{"formula": "B3AlN4 (11-20) surface", "sg": "P3m1, #156", "case": "6.7-Å-thick slab", "xc": "GGA-PBEsol", "computed direct gap Eg,dir [eV]": 2.287}
{"formula": "hexagonal cadmium telluride", "xc": "HSE06@PBE", "computed direct gap Eg,dir [eV]": 1.505, "expt.": "CdTe (P63mc): band gap 1.47 eV (film, UV-Vis absorption)"}
{"formula": "GaN (gallium(III) nitride)", "case": "(10-10) surface, 5.6-Å-thick slab", "xc": "GGA-PBE", "computed direct gap Eg,dir [eV]": 1.920, "expt.": "bulk GaN (wurtzite, P63mc): band gap 3.4 eV (optical)"}
{"formula": "SnGeSeTe", "sg": "R3m", "xc": "HSE06", "computed direct gap Eg,dir [eV]": 0.697}